With r2SCAN meta-GGA, we obtain for Ir7Cr3 in Amm2 a ΔH_f of -0.18 eV atom⁻¹.

Calculations on Ti3In2 in R-3m with r2SCAN meta-GGA yield a G of 51 GPa and a Young's modulus (Y) of 130 GPa.

Calculations on Pt3Pd3Ti2 in P63/mmc with r2SCAN meta-GGA yield a magnetic moment per atom of 0.00 μ_B/atom.

With r²SCAN, from the optical spectrum, we obtain for Cd3Au2 in P-3m1 (wavelength: 248, thickness: 10) a Drude plasma frequency of 7.45 eV.

With HSE06 hybrid DFT, we obtain for Sr2GaSbO6 in I4/m a calculated energy band gap of 3.34 eV. As measured, it has a band gap of 3.83 eV (B-site ordered tetragonal double perovskite, powder, 300 K, diffuse reflectance).

Calculations on Gd3AuO6 in P-1 with r2SCAN meta-GGA yield a G of 62 GPa and a Young's modulus (Y) of 162 GPa.

Calculations on BiAgTe2 in R-3m with r²SCAN+rVV10 yield an incompressibility of 56 GPa.

With r2SCAN meta-GGA, we obtain for Ti5ScN6 in C2/m an incompressibility of 281 GPa.

With r2SCAN meta-GGA, we obtain for Pd4AuB in C2/m a theoretical density of 12.27 g/cc, a signed distance to the hull of all other phases (positive above) of -15 meV per atom, an E_coh of 4.58 eV atom⁻¹ and an electronic DOS g(E_F) of 0.28 per eV per atom.

With r2SCAN meta-GGA, we obtain for ZnCu2SiTe3S in Cm a highest principal lattice thermal conductivity (LTC) at room temperature from an r2SCAN phonon BTE calculation of 6.41 W m-1 K-1.

Calculations on Ti4CN in Imma with r2SCAN meta-GGA (remark: the magnetic order is undecided) yield a magnetic moment per atom of 0.08 μ_B/atom.

With r2SCAN meta-GGA, we obtain for InPa in P-6m2 a volume per atom of 24.7 Å3/atom.